Computed values

| Formula | Symmetry | Case | Functional | Result | observed |
|---|---|---|---|---|---|
| defect chalcopyrite Ga2CdTe4 | I-4, #82 | - | r2SCAN | r2SCAN high-frequency relative permittivity 8.52 | - |
| (121) ReSr2O4 surface | I4/m, #87 | - | r2SCAN | VBM depth below vacuum 3.9 eV | - |
| (331) WTi surface | Fd-3m, #227 | - | r2SCAN+rVV10 | work function 4.0 eV | - |
| CuLiO2 | Fd-3m, #227 | start: HSE06 | G₀W₀@HSE06 | G₀W₀(HSE06) fundamental gap 2.66 eV; G0W0/HSE06 lowest spin-allowed direct bandgap 3.03 eV; spin splitting of the conduction band edge (HSE06+G0W0) 4.15 eV; valence band edge spin splitting (HSE06+G0W0) 0.05 eV | - |
| PtLiSb | P42/mmc, #131 | - | r2SCAN | formation enthalpy -0.7 eV/atom | - |
| CdRu3W3 | Pbcm, #57 | - | r2SCAN | magnetic moment per atom 0.0 μ_B/atom | - |
| CaCr2O4 | Pmma | - | r2SCAN+U | magnetic moment per atom 0.0 μ_B/atom | - |
| chalcopyrite AlAgTe2 | - | - | r2SCAN+rVV10 | rigidity modulus 17 GPa; E-modulus 46 GPa | - |
| WBeC | Pnma | - | r2SCAN | compression modulus 291 GPa | - |
| Pb2TiO3 | Cm | - | r2SCAN+U+rVV10 | magnetic moment per atom 0.0 μ_B/atom | - |
| (001) AlIrMn4 surface | Amm2, #38 | - | r2SCAN | surface formation energy 1.7 J m⁻² | - |
| CdHgTeSe | R3m, #160 | - | r2SCAN+rVV10 | atomic volume 32 Å3/atom | - |
| MoY2N4 | P21/c, #14 | - | r2SCAN | magnetic moment per atom 0.0 μ_B/atom | - |
| MgCuGe3N5 | Cc, #9 | - | r2SCAN | formation enthalpy -0.3 eV/atom | - |
| Mn4AlGe | Amm2 | (113) surface | r2SCAN | surface formation energy 1.4 J m⁻² | - |
| VSrO3 | P63/mmc, #194 | - | r2SCAN | atomic volume 12 Å3/atom | VSrO3 (Pm-3m): volume 11.32 Å³/atom (diffraction) |
| ScFeZn2O5 | P63/mmc, #194 | - | r2SCAN+U | volumetric mass density 4.96 g/cm³; decomposition energy (negative if stable) 24 meV atom⁻¹ | - |
| RuSnPd2Te6 | Pm, #6 | - | r2SCAN+rVV10 | volumetric mass density 8.07 g/cm³; decomposition energy (negative if stable) 37 meV atom⁻¹; cohesion energy 3.75 eV/atom; density of states at the Fermi level 0.30 per eV per atom | - |
| hexagonal V2N | - | - | r2SCAN | logarithmic average phonon frequency ω_log in r2SCAN 27.4 meV; r2SCAN London penetration depth λ_L in the clean limit 67 nm; r2SCAN superconducting coherence length in the clean limit 252 nm; relative width of the superconducting gap distribution on the Fermi surface (r2SCAN functional) 72 %; r2SCAN product λ⟨ω²⟩ of EPC constant and mean square phonon frequency 500 meV² | - |
| MgCs2Ge4 | Cmcm, #63 | - | r2SCAN | calculated bandgap energy 1.5 eV | - |
| BeCo2ScB2 | P6/mmm, #191 | - | r2SCAN | volumetric mass density 5.51 g/cm³; decomposition energy (negative if stable) 174 meV atom⁻¹; cohesion energy 5.29 eV/atom; density of states at the Fermi level 0.53 per eV per atom | - |
| ScPt2CuO6 | P-1, #2 | - | r2SCAN | atomic volume 11 Å3/atom | - |
| Mn2IrO6 | Pnnm | - | r2SCAN+U | atomic volume 10 Å3/atom | - |
| GaVTi2 | Cmcm, #63 | - | PBEsol | compression modulus 142 GPa | - |